DFT results

Task: estimate the B3LYP result for ScCu2AlO4 (P2/m, No. 10).
Answer: calculated lowest direct bandgap 3.973 eV

Task: estimate the DFT-PBE result for YSc2Ga2N5 (R3m).
Answer: calculated lowest direct bandgap 1.500 eV

Task: estimate the PBE0 result for PbGeTi2O6 (I4mm, No. 107).
Answer: calculated lowest direct bandgap 4.686 eV

Q: What does GW (G0W0@PBEsol) give for trigonal Te (P3121) (+1% biaxial strain in the (0001) plane)?
A: The calculated lowest direct bandgap is 0.544 eV.
In experiments on unstrained Te (hexagonal, P3121), the band gap is 0.33 eV.

Q: What does DFT-PBE give for ordered In0.5Ga1.5O3 (Cm, No. 8) (lattice fixed to that of InAl3O6)?
A: The calculated lowest direct bandgap is 1.922 eV.
Experiment gives In0.5Ga1.5O3 (alloy, monoclinic beta-Ga2O3 type (dominant), C2/m) a band gap of 4.55 eV (film).

Q: What does HSEsol give for CuTe2Br (P21/c)?
A: The calculated lowest direct bandgap is 1.403 eV.
When CuTe2Br (P21/c) is measured, the optical gap is 1.2 eV (single crystal, 298 K, spectral reflectance).

Task: estimate the DFT-HSE06 result for OsSbSe (P2_1/c, No. 14).
Answer: calculated lowest direct bandgap 2.059 eV

Q: What does DFT (LDA) give for AlTaO4 (C2/m, No. 12)?
A: The calculated lowest direct bandgap is 4.274 eV.